Relaxed structures from a DFT study of interstitial N in Si (Fd-3m)

They can include metastable forms, forms that only their symmetry keeps from distorting, and reference structures, such as a clean host or a free molecule. Many lattices were held, and may come from another functional.

A supercell with the defect (1 N and 64 Si atoms, charge -1), relaxed in r2SCAN:
65
Lattice="0 0 10.8796 0 -10.8796 0 10.8796 0 0" pbc="T T T"
Si 6.138 -10.175 0.638
Si 8.823 -7.517 0.637
Si 3.383 -7.489 0.674
Si 0.678 -4.777 0.684
Si 6.126 -4.76 0.686
Si 8.878 -2.14 0.75
Si 3.42 -2.042 0.699
Si 0.835 -10.27 0.826
Si 10.21 -8.878 1.997
Si 4.773 -8.842 2.026
Si 2.035 -6.132 2.047
Si 7.506 -6.131 2.026
Si 7.511 -0.671 1.997
Si 10.223 -3.455 2.101
Si 4.781 -3.397 2.052
Si 2.165 -0.7 2.168
Si 8.848 -10.199 3.386
Si 0.649 -7.489 3.384
Si 6.12 -7.469 3.383
Si 3.398 -4.756 3.401
Si 8.835 -4.769 3.419
Si 0.704 -2.053 3.431
Si 6.136 -2 3.387
Si 3.469 -10.175 3.465
Si 7.477 -8.831 4.738
Si 10.199 -6.099 4.749
Si 2.029 -8.829 4.754
Si 4.757 -6.114 4.759
Si 2.052 -3.408 4.794
Si 7.481 -3.374 4.751
Si 4.796 -0.662 4.796
Si 10.201 -0.679 4.756
Si 0.666 -10.185 6.113
Si 6.129 -10.174 6.132
Si 3.374 -7.462 6.117
Si 8.812 -7.418 6.064
Si 0.673 -4.764 6.141
Si 6.104 -4.721 6.107
Si 3.402 -2.015 6.137
Si 8.838 -2.025 6.125
Si 10.159 -8.769 7.379
Si 4.735 -8.815 7.472
Si 2.02 -6.127 7.514
Si 7.452 -6.084 7.462
Si 4.754 -3.378 7.501
Si 10.196 -3.389 7.489
Si 2.02 -0.664 7.491
Si 7.475 -0.657 7.471
Si 8.646 -9.929 8.707
Si 3.397 -10.192 8.842
Si 0.645 -7.517 8.845
Si 5.989 -7.346 8.815
Si 8.834 -4.759 8.836
Si 3.358 -4.717 8.853
Si 0.678 -2.041 8.858
Si 6.136 -2.023 8.851
N 9.504 -10.359 10.049
Si 7.32 -8.687 10.124
Si 2.018 -8.876 10.219
Si 10.186 -6.129 10.196
Si 4.685 -6.048 10.22
Si 2.024 -3.381 10.221
Si 7.49 -3.402 10.21
Si 4.759 -0.673 10.202
Si 10.386 -0.809 10.468

A supercell with the defect (1 N and 216 Si atoms, charge -1), relaxed in r2SCAN:
217
Lattice="0 0 16.3194 0 -16.3194 0 16.3194 0 0" pbc="T T T"
Si 14.272 -12.96 0.644
Si 6.117 -15.641 0.684
Si 11.557 -15.632 0.66
Si 3.375 -12.943 0.662
Si 8.837 -12.917 0.676
Si 0.669 -10.215 0.673
Si 6.113 -10.208 0.678
Si 11.563 -10.206 0.678
Si 3.401 -7.494 0.683
Si 8.843 -7.486 0.679
Si 14.279 -7.483 0.68
Si 0.695 -4.781 0.696
Si 6.133 -4.774 0.687
Si 11.563 -4.754 0.673
Si 3.43 -2.061 0.708
Si 14.307 -2.085 0.717
Si 8.838 -2.039 0.679
Si 0.817 -15.717 0.833
Si 4.755 -14.279 2.041
Si 10.2 -14.284 2.035
Si 15.649 -14.323 2.017
Si 2.032 -11.573 2.033
Si 7.478 -11.56 2.039
Si 12.933 -11.584 2.022
Si 4.758 -8.85 2.044
Si 10.207 -8.841 2.039
Si 15.637 -8.848 2.038
Si 7.491 -6.128 2.047
Si 12.924 -6.113 2.038
Si 10.202 -3.396 2.038
Si 7.479 -0.681 2.044
Si 12.933 -0.677 2.019
Si 2.046 -6.138 2.054
Si 4.784 -3.417 2.058
Si 15.66 -3.427 2.073
Si 2.161 -0.71 2.166
Si 8.837 -15.636 3.4
Si 14.283 -15.647 3.397
Si 0.667 -12.939 3.383
Si 6.116 -12.919 3.395
Si 11.562 -12.924 3.392
Si 3.393 -10.211 3.396
Si 8.84 -10.198 3.395
Si 14.276 -10.211 3.391
Si 0.679 -7.493 3.406
Si 6.12 -7.485 3.401
Si 11.563 -7.475 3.395
Si 3.404 -4.768 3.41
Si 8.848 -4.76 3.402
Si 14.291 -4.771 3.414
Si 0.702 -2.056 3.429
Si 6.135 -2.045 3.416
Si 11.566 -2.027 3.385
Si 3.475 -15.639 3.476
Si 2.04 -14.282 4.761
Si 7.473 -14.279 4.759
Si 12.919 -14.285 4.754
Si 4.756 -11.562 4.759
Si 10.199 -11.56 4.751
Si 15.64 -11.568 4.752
Si 2.04 -8.85 4.763
Si 7.48 -8.841 4.761
Si 12.921 -8.839 4.75
Si 4.763 -6.126 4.768
Si 10.205 -6.118 4.762
Si 15.644 -6.124 4.765
Si 2.049 -3.415 4.785
Si 7.491 -3.403 4.771
Si 12.922 -3.392 4.752
Si 4.806 -0.688 4.812
Si 10.2 -0.679 4.757
Si 15.644 -0.684 4.762
Si 0.68 -15.64 6.123
Si 11.556 -15.638 6.118
Si 3.394 -12.919 6.12
Si 8.831 -12.915 6.109
Si 14.276 -12.92 6.114
Si 0.676 -10.206 6.117
Si 6.115 -10.2 6.118
Si 11.554 -10.194 6.107
Si 3.397 -7.484 6.124
Si 8.838 -7.476 6.118
Si 14.276 -7.47 6.107
Si 0.681 -4.77 6.135
Si 6.12 -4.76 6.126
Si 11.563 -4.749 6.116
Si 3.406 -2.043 6.138
Si 8.846 -2.036 6.127
Si 14.28 -2.039 6.121
Si 6.141 -15.636 6.151
Si 4.749 -14.28 7.485
Si 10.186 -14.274 7.467
Si 15.635 -14.276 7.479
Si 2.037 -11.561 7.482
Si 7.472 -11.559 7.478
Si 12.913 -11.549 7.465
Si 4.756 -8.841 7.484
Si 10.196 -8.835 7.476
Si 15.639 -8.815 7.452
Si 2.041 -6.124 7.493
Si 7.48 -6.117 7.484
Si 12.92 -6.11 7.475
Si 4.762 -3.402 7.495
Si 10.206 -3.393 7.486
Si 15.637 -3.399 7.485
Si 2.036 -0.68 7.488
Si 7.486 -0.68 7.495
Si 12.917 -0.676 7.481
Si 8.832 -15.631 8.837
Si 14.272 -15.631 8.84
Si 0.674 -12.916 8.841
Si 6.106 -12.916 8.839
Si 11.541 -12.907 8.817
Si 3.393 -10.2 8.843
Si 8.83 -10.193 8.834
Si 14.268 -10.15 8.79
Si 0.677 -7.483 8.843
Si 6.115 -7.476 8.841
Si 11.552 -7.464 8.831
Si 8.838 -4.75 8.84
Si 14.277 -4.756 8.845
Si 0.671 -2.036 8.848
Si 3.388 -15.635 8.85
Si 3.396 -4.757 8.851
Si 6.117 -2.035 8.852
Si 11.564 -2.034 8.85
Si 15.636 -11.481 10.127
Si 2.016 -14.288 10.219
Si 7.462 -14.277 10.196
Si 12.9 -14.253 10.173
Si 4.745 -11.563 10.206
Si 10.187 -11.551 10.192
Si 2.037 -8.839 10.207
Si 7.471 -8.836 10.201
Si 12.91 -8.821 10.186
Si 4.758 -6.115 10.207
Si 10.196 -6.108 10.2
Si 15.639 -6.119 10.202
Si 2.032 -3.394 10.21
Si 7.481 -3.392 10.207
Si 12.929 -3.39 10.217
Si 4.745 -0.68 10.211
Si 10.185 -0.665 10.189
Si 15.628 -0.672 10.205
Si 14.246 -12.795 11.437
Si 11.529 -15.615 11.53
Si 8.817 -12.909 11.548
Si 11.538 -10.172 11.544
Si 0.633 -15.626 11.585
Si 6.108 -15.638 11.564
Si 3.382 -12.923 11.569
Si 0.677 -10.2 11.561
Si 6.106 -10.198 11.558
Si 3.396 -7.477 11.563
Si 8.828 -7.465 11.555
Si 14.275 -7.476 11.558
Si 0.671 -4.756 11.567
Si 11.56 -4.753 11.564
Si 6.115 -4.749 11.564
Si 3.372 -2.022 11.58
Si 8.843 -2.032 11.564
Si 14.279 -2.022 11.583
Si 15.558 -14.14 12.77
Si 4.74 -14.287 12.929
Si 10.174 -14.261 12.906
Si 2.012 -11.581 12.94
Si 7.462 -11.555 12.919
Si 12.894 -11.526 12.894
Si 4.748 -8.843 12.924
Si 10.181 -8.822 12.915
Si 15.634 -8.838 12.918
Si 2.039 -6.118 12.927
Si 7.47 -6.113 12.923
Si 12.917 -6.118 12.923
Si 4.75 -3.393 12.924
Si 10.202 -3.393 12.929
Si 15.643 -3.398 12.941
Si 7.473 -0.677 12.922
Si 12.871 -0.649 12.886
Si 1.995 -0.683 12.958
Si 14.108 -15.373 14.078
Si 3.383 -15.65 14.294
Si 8.835 -15.634 14.276
Si 0.629 -12.963 14.269
Si 6.107 -12.923 14.28
Si 11.477 -12.838 14.251
Si 3.387 -10.211 14.278
Si 8.807 -10.173 14.272
Si 14.271 -10.2 14.272
Si 0.678 -7.483 14.281
Si 6.121 -7.49 14.278
Si 11.554 -7.478 14.279
Si 3.444 -4.802 14.288
Si 8.838 -4.759 14.28
Si 14.279 -4.762 14.285
Si 0.761 -2.156 14.328
Si 6.116 -2.04 14.284
Si 11.565 -2.027 14.279
N 15.395 -15.874 14.967
Si 7.473 -14.278 15.64
Si 12.797 -14.193 15.593
Si 4.745 -11.569 15.644
Si 15.625 -11.573 15.627
Si 10.153 -11.511 15.634
Si 2.033 -8.848 15.642
Si 7.465 -8.834 15.644
Si 12.916 -8.839 15.637
Si 4.782 -6.148 15.649
Si 10.197 -6.118 15.642
Si 15.642 -6.121 15.645
Si 7.477 -3.402 15.642
Si 12.929 -3.391 15.643
Si 4.755 -0.685 15.649
Si 10.193 -0.677 15.636
Si 1.993 -14.326 15.653
Si 2.116 -3.477 15.671
Si 15.901 -0.847 15.845

A supercell with the defect (1 N and 64 Si atoms, charge -1), relaxed in HSE06 with r2SCAN's correction to the forces for the k-mesh:
65
Lattice="0 0 10.8634 0 -10.8634 0 10.8634 0 0" pbc="T T T"
Si 6.131 -10.17 0.625
Si 8.813 -7.519 0.622
Si 3.379 -7.487 0.662
Si 0.678 -4.779 0.671
Si 6.119 -4.764 0.675
Si 8.865 -2.147 0.738
Si 3.416 -2.048 0.687
Si 0.837 -10.265 0.815
Si 10.194 -8.873 1.982
Si 4.767 -8.835 2.013
Si 2.032 -6.13 2.034
Si 7.497 -6.131 2.012
Si 4.773 -3.4 2.04
Si 7.499 -0.677 1.984
Si 10.209 -3.457 2.088
Si 2.165 -0.705 2.158
Si 8.837 -10.193 3.369
Si 0.647 -7.488 3.367
Si 6.113 -7.466 3.366
Si 3.394 -4.758 3.384
Si 8.822 -4.771 3.403
Si 0.705 -2.059 3.413
Si 6.127 -2.005 3.371
Si 3.469 -10.166 3.452
Si 2.026 -8.821 4.736
Si 7.466 -8.826 4.722
Si 4.75 -6.112 4.742
Si 10.185 -6.097 4.733
Si 7.469 -3.376 4.734
Si 10.186 -0.685 4.739
Si 2.049 -3.41 4.778
Si 4.791 -0.668 4.784
Si 8.8 -7.416 6.044
Si 0.669 -10.179 6.09
Si 6.125 -10.167 6.116
Si 3.371 -7.46 6.097
Si 0.675 -4.766 6.121
Si 6.096 -4.723 6.087
Si 3.399 -2.021 6.117
Si 8.827 -2.032 6.104
Si 10.146 -8.763 7.357
Si 7.439 -6.083 7.443
Si 4.728 -8.808 7.453
Si 2.017 -6.125 7.495
Si 4.746 -3.38 7.481
Si 10.18 -3.391 7.469
Si 2.017 -0.67 7.47
Si 7.468 -0.664 7.455
Si 8.641 -9.922 8.688
Si 3.393 -10.186 8.817
Si 0.646 -7.515 8.82
Si 5.978 -7.342 8.793
Si 8.822 -4.761 8.811
Si 3.352 -4.716 8.83
Si 0.673 -2.039 8.834
Si 6.128 -2.03 8.826
N 9.487 -10.334 10.042
Si 7.309 -8.682 10.097
Si 2.015 -8.87 10.194
Si 10.171 -6.128 10.171
Si 4.674 -6.043 10.197
Si 2.016 -3.378 10.196
Si 7.477 -3.405 10.186
Si 4.751 -0.679 10.178
Si 10.363 -0.806 10.445

A supercell with the defect (1 N and 64 Si atoms, charge -1), relaxed in PBEsol with r2SCAN's correction to the forces for the k-mesh:
65
Lattice="0 0 10.8716 0 -10.8716 0 10.8716 0 0" pbc="T T T"
Si 6.133 -10.179 0.624
Si 8.819 -7.532 0.617
Si 3.377 -7.497 0.661
Si 0.676 -4.783 0.668
Si 6.124 -4.773 0.68
Si 3.413 -2.052 0.685
Si 8.862 -2.147 0.729
Si 0.846 -10.275 0.826
Si 10.202 -8.883 1.978
Si 4.772 -8.841 2.012
Si 2.031 -6.135 2.034
Si 7.509 -6.14 2.013
Si 4.774 -3.404 2.039
Si 7.504 -0.675 1.983
Si 10.217 -3.455 2.083
Si 2.18 -0.71 2.173
Si 8.845 -10.201 3.371
Si 0.643 -7.494 3.365
Si 6.12 -7.473 3.369
Si 3.396 -4.764 3.386
Si 8.83 -4.771 3.402
Si 0.706 -2.062 3.416
Si 6.128 -2.004 3.367
Si 3.483 -10.169 3.465
Si 2.025 -8.825 4.736
Si 7.473 -8.836 4.725
Si 4.754 -6.119 4.744
Si 10.195 -6.098 4.735
Si 7.469 -3.377 4.73
Si 10.193 -0.688 4.74
Si 2.051 -3.416 4.781
Si 4.806 -0.667 4.797
Si 8.804 -7.419 6.044
Si 0.671 -10.189 6.09
Si 6.146 -10.177 6.136
Si 3.372 -7.467 6.1
Si 0.68 -4.774 6.129
Si 6.099 -4.726 6.088
Si 3.401 -2.022 6.119
Si 8.832 -2.038 6.104
Si 10.155 -8.771 7.356
Si 7.443 -6.089 7.446
Si 4.732 -8.818 7.455
Si 2.02 -6.136 7.507
Si 4.747 -3.385 7.484
Si 10.185 -3.397 7.468
Si 2.019 -0.67 7.473
Si 7.489 -0.675 7.478
Si 8.654 -9.925 8.7
Si 3.396 -10.194 8.823
Si 0.643 -7.528 8.829
Si 5.972 -7.34 8.794
Si 8.828 -4.768 8.816
Si 3.348 -4.714 8.839
Si 0.661 -2.034 8.832
Si 6.128 -2.038 8.835
N 9.531 -10.282 10.08
Si 7.302 -8.686 10.102
Si 2.012 -8.883 10.202
Si 10.176 -6.134 10.177
Si 4.67 -6.044 10.211
Si 2.004 -3.374 10.201
Si 7.476 -3.416 10.191
Si 4.752 -0.682 10.185
Si 10.373 -0.802 10.457
